First-principles data

PET-OMat-S (machine-learned potential) run on Hf-Mn-Pd compound HfMnPd14 (P4/mmm), neutral missing Pd atom (v_Pd) (site 2 of 5), 32-atom cell, from the pure elements finished: defect formation enthalpy ΔH_f = 0.98 eV
WC run on MgZn2P2 (P-3m1) finished: harmonic mean of the directional hole effective masses = 0.266 m₀
rev-vdW-DF2 run on TiMoS4 (P-6m2) finished: average DOS within approximately ±0.4 eV of the Fermi level = 0.277 states/eV per atom
DD-r²SCANH run on silver aluminum oxide AgAlO2 (Pna21), substitutional S impurity at the O site (S_O) (3-fold site), 1 in 16 finished: computed largest spacing between adjacent energy levels near the Fermi level = 2.984 eV, computed gap between the highest occupied and lowest unoccupied levels = 2.984 eV [expt.: undoped AgAlO2 (Pna21): band gap = 2.83 eV]